DFT results

Within rev-vdW-DF2, Sb3AsP12 (#160) is found to have a volume of 21.6 Å³/atom.
15R-SiC was studied in Tersoff (force field), where its volume equals 10.1 Å³/atom. Measurements on SiC (P3m1) find a volume of 10.33 Å³/atom (diffraction).
C14H10N4O4 (#2) (P = 2 GPa) was studied in HSE06+D3, where its volume equals 9.3 Å³/atom. In experiments on C14H10N4O4 (P-1) at ambient pressure, the volume is 10.53 Å³/atom (298 K, diffraction).
Within PET-MAD-S 1.6+D3(BJ) (machine-learned potential), CO2 (Pbcn) (at 1.5 GPa) is found to have a volume of 12.8 Å³/atom. Experimentally, CO2 (Pa-3) at ambient pressure has a volume of 14.82 Å³/atom (150 K, diffraction).